Calculated properties

1. TaMo4S6Se4 [Cm], I substituting for Se (site 2 of 4), 1 in 8: HSE06+D3(BJ) substitutional energy 0.39 eV
2. LiCaSb [Pnma, orthorhombic], Li-site Mg (MgLi), 1 in 8: vdW-DF (remark: doubtful) calculated widest band gap in the vicinity of the Fermi level 0.574 eV
3. Hf4Se [I-42d, tetragonal]: DFT-HSE06 calculated electronic band gap 0.00 eV
4. KVS2O8 [C2/m, monoclinic]: DFT-r2SCAN cell parameter a 8.214 Å, unit-cell parameter b 5.162 Å, cell parameter along the c axis 7.838 Å
5. Co2Ni5Pt3Cu6 [P1]: DFT-PBEsol Pt–neighbour distance averaged over the 12 closest atoms 2.566 Å
6. Ba2Cu2SSe2 [P-1, triclinic]: DFT-HSE06 cell volume per atom 24.7 Å3/atom
7. KBiSe2 [R3m, rhombohedral]: DFT-HSE06 calculated E_g^dir 2.112 eV; vs experimental value: KBiSe2 (alloy, Fm-3m): band gap = 0.84 eV (diffuse reflectance)
8. Zr6RhSb2 [P31m, trigonal], Sb-site Pb (PbSb), 1 in 6: DFT-PBEsol substitutional energy 1.41 eV
9. Sn5PbO8 [P2/m]: DFT-PBEsol cell volume per atom 16.3 Å3/atom
10. Mo3Cr [P4/mmm, tetragonal]: PET-OMat-S (machine-learned potential) elastic tensor component C44 83.27 GPa, Poisson's ratio (Voigt–Reuss–Hill average) 0.312, speed of sound (longitudinal, polycrystalline) 6.263 km/s, transverse wave speed c_T in a polycrystalline solid 3.273 km/s, Debye temperature from elastic wave velocities 444.1 K
11. Ag3CuAl3 [I4mm, tetragonal], (110) slab, 10.5 Å film: HISS density of states within about 0.2 eV of the Fermi energy 0.193 states/eV per atom
12. TiTeSe4O12 [P-1, triclinic]: DFT-PBEsol (remark: doubtful) direction-averaged hole mass m_h (harmonic mean) 1.549 mₑ
13. Rb2MnI6 [Fm-3m, cubic]: r2SCAN+rVV10 cell volume per atom 38.6 Å3/atom
14. GdCuOSe [P4/nmm, tetragonal], Se-site Sb (SbSe), 1 in 8: DFT-HSE06 (remark: doubtful) total magnetic moment per cell 55 μB
15. γ-InSe [R3m], Sr substituting for In (site 1 of 2), 1 in 14: HSE06+D3(BJ) (remark: doubtful: it includes the strain energy of another functional's geometry) substitutional energy -1.21 eV
16. wurtzite cadmium telluride [P63mc, hexagonal]: DFT-HSE06 calculated widest band gap in the vicinity of the Fermi level 1.617 eV, calculated energy of the lowest unoccupied state relative to the highest occupied state 1.617 eV; vs experimental value: CdTe (wurtzite, P63mc): band gap = 1.53 eV (nanostructure, micro-photoluminescence)
17. MgGa2 [P63/mmc, hexagonal], (0001) slab, 6.8 Å film: DFT-r2SCAN (remark: doubtful: the cells may differ in a second way, such as a distortion that only some of them made, so their differences needn't come from the stated change) density of states within about 0.2 eV of the Fermi energy 0.353 states/eV per atom
18. ZrTiTe4 [P2/m, monoclinic], Ti-site Ni (NiTi), 1 in 4: r2SCAN+rVV10 substitutional energy 2.84 eV
19. Mg3ZrCu4 [R-3m, rhombohedral], Zr-site Ti (TiZr), 1 in 4: BEEF-vdW (remark: doubtful: it includes the strain energy of another functional's geometry) substitutional energy 0.32 eV
20. TaMo11Ir4 [Immm, orthorhombic], close pair: PET-OMat-S (machine-learned potential) pair binding energy (negative = bound) 0.062 eV
21. Ta2Nb7 [C2/m, monoclinic], (010) slab, 7.0 Å film: DFT-HSE06 (remark: doubtful: it includes the strain energy of another functional's geometry) surface energy σ 2.36 J/m2
22. phi-Mn3Al10, Al-site Ni (NiAl) (12-fold site), 1 in 20: vdW-DF2 density of states within about 0.4 eV of the Fermi energy 0.513 states/eV per atom, spin polarization near the Fermi level 12.98 %, total magnetic moment per cell 2.934 μB, maximum local spin moment 0.524 μB
23. GdSn2 [Cmcm, orthorhombic]: DFT-r2SCAN net spin moment 2.38 Bohr magnetons per atom
24. Hf2Nb2VC5 [R3m, rhombohedral], vanadium-site Ti (Ti_V), 1 in 4: DFT-PBEsol substitutional energy -1.07 eV
25. PtPdAl [Pnma, orthorhombic], Al-site Hg (HgAl), 1 in 8: r2SCAN+SOC density of states within about 0.4 eV of the Fermi energy 0.343 states/eV per atom
26. Cd4ZnS4Te [I-4m2]: BEEF-vdW effective mass of electrons 0.11 mₑ
27. SrZnO2 [Pna21], (100) surface, 9.4 Å film: HISS VBM depth below vacuum 4.96 eV
28. TiRuRhAl [F-43m, cubic], (110) slab, 10.6 Å film: DFT-HSE06 (remark: doubtful: it includes the strain energy of another functional's geometry) surface energy σ 2.86 J/m2
29. Cu2Sn3 [P63/mmc, hexagonal], (0001) slab, 18.8 Å film: DFT (LDA) work function Φ 4.47 eV
30. AlBiS2 [R-3m], (11-20) surface, 5.2 Å film: HISS calculated electronic band gap 0.17 eV
31. Ta3Mo5 [R3m, rhombohedral], neutral Ta-on-Mo antisite (TaMo) (site 1 of 5), 32-atom cell, Ta-rich: DFT-PBEsol formation enthalpy -0.54 eV
32. Mg2BiN [R-3m, rhombohedral], (11-20) slab, 9.9 Å film: DFT-r2SCAN surface energy σ 1.11 J/m2